Simulation summary

DFT-HSE06 run on Bi3SbS6 [#26] finished: calculated bandgap = 1.9 eV
r2SCAN+rVV10 run on CoTe3 [P21/c], (011) surface, no spin finished: surface energy per unit area = 0.5 J m-2
DFT-HSE06 run on Ba3GeI2 [#12] finished: mean atomic volume = 45 Å³/atom [expt.: Ba3GeI2 (Fddd): volume = 43.70 Å³/atom (diffraction)]
DFT-r2SCAN run on CoMn3MoN5 [#36] finished: rigidity modulus = 87 GPa, E-modulus = 230 GPa
r2SCANh run on Ag16Hg7PdGe8S32 [P1] finished: largest atomic magnetic moment = 0.87 Bohr magnetons, volume magnetization μ_0M = 0.02 T
vdW-DF3-opt2 run on Ca3Sb2Br6 [#166] finished: mean atomic volume = 33 Å³/atom
DFT-r2SCAN run on LiCrHfS4 [#74] finished: magnetic moment = 0.0 μ_B/atom
DFT-HSE06 run on BaSrBiInS5 [Cmc21] finished: calculated bandgap = 2.4 eV
DFT-r2SCAN run on Sn2Te3 [R-3m] finished: bulk modulus B = 24 GPa
DFT-r2SCAN run on SrY4Si3O13 [P21/m] finished: theoretical density = 4.56 g cm⁻³, energy relative to competing phases = 7 meV per atom, crystal binding energy relative to isolated atoms = 6.86 eV atom⁻¹
r2SCAN+rVV10 run on AuSn2Se4 [#166] finished: theoretical density = 7.41 g cm⁻³, energy relative to competing phases = 53 meV per atom, crystal binding energy relative to isolated atoms = 3.41 eV atom⁻¹, total DOS at the Fermi energy = 0.22 per eV per atom
r2SCAN+rVV10 run on EuAg7GaSn3Te4Se8 [P1] finished: mean atomic volume = 29 Å³/atom
the study of adsorption in the RPA (on RPBE's orbitals and r2SCAN+rVV10's structures) run on chalcopyrite CuInS2 [I-42d], (110) surface, sites: 1 finished: CO adsorption energy (RPA) = -0.42 eV
r2SCAN+rVV10 run on K2Zn2Al7P9 [#44] finished: theoretical density = 2.61 g cm⁻³, energy relative to competing phases = 48 meV per atom, crystal binding energy relative to isolated atoms = 3.82 eV atom⁻¹
DFT-HSE06 run on ordered SiSe1.5S0.5 [#5] finished: calculated minimum direct energy gap = 3.48 eV
band alignment (HSE06, as a correction to r2SCAN+rVV10) run on (110) ordered Mg0.75Zn0.25Te surface [#215], against: water finished: HER driving force of conduction-band electrons at pH 7 from HSE06 = 0.65 eV, HSE06 driving force for water oxidation at pH 7 = 0.94 eV, lower of the HER and OER driving forces at pH 7 for the most stable facet (HSE06) = 0.65 eV
DFT-r2SCAN run on (001) Mo2Pd surface [#12] finished: E_ads(F) from r2SCAN = -1.52 eV
DFT-HSE06 run on Dy11Y5O24 [P1] (remark: 4f levels left out) finished: calculated minimum direct energy gap = 5.56 eV
DFT-HSE06 run on Y2MgGeO6 [#14] finished: calculated bandgap = 6.8 eV
r2SCAN, against HSE06's band edges run on Cu2ZnSiSe4 [#113], H interstitial (H_{i}) finished: depth of the donor charge transition level from the CBM = 0.88 eV, acceptor ionisation energy (E_A − E_V) = 0.76 eV, trap depth of the deepest defect level, relative to the nearest band edge = 0.76 eV, defect formation energy of interstitial hydrogen in the +1 charge state for E_F at the top of the valence band = 0.96 eV
DFT-HSE06 run on Rb2V3O8 [#100] finished: calculated minimum direct energy gap = 2.94 eV
DFT-r2SCAN run on Li3Zn2Be2Al3S10 [I-42d] finished: E_form = -1.3 eV atom⁻¹
DFT-r2SCAN run on (10-14) CaZrO3 surface [#161] finished: surface energy per unit area = 1.5 J m-2
r2SCAN+rVV10 run on Zn23SiSe18S6 [#8] finished: E_form = -0.8 eV atom⁻¹
r2SCAN+rVV10 run on Si2O3Cl2 [#148] finished: theoretical density = 2.16 g cm⁻³, energy relative to competing phases = 34 meV per atom, crystal binding energy relative to isolated atoms = 5.44 eV atom⁻¹
DFT-r2SCAN run on PdAl3F12 [#2] finished: bulk modulus B = 50 GPa
DFT-PBEsol run on Pa2CuAu3 [#69] finished: rigidity modulus = 67 GPa, E-modulus = 176 GPa
DFT-HSE06 run on CaAl2SiO6 [#14] finished: calculated minimum direct energy gap = 6.77 eV
DFT-r2SCAN run on (0001) CaNb3O6 surface [#182] finished: surface energy per unit area = 1.1 J m-2
DFT-r2SCAN run on Hf2Tl2C [#194] finished: rigidity modulus = 62 GPa, E-modulus = 155 GPa
DFT-r2SCAN run on (11-2) La2HfRuO6 surface [#14] finished: IP = 3.8 eV
DFT-r2SCAN run on BaCuGe [#12] finished: theoretical density = 5.70 g cm⁻³, crystal binding energy relative to isolated atoms = 3.72 eV atom⁻¹, total DOS at the Fermi energy = 0.56 per eV per atom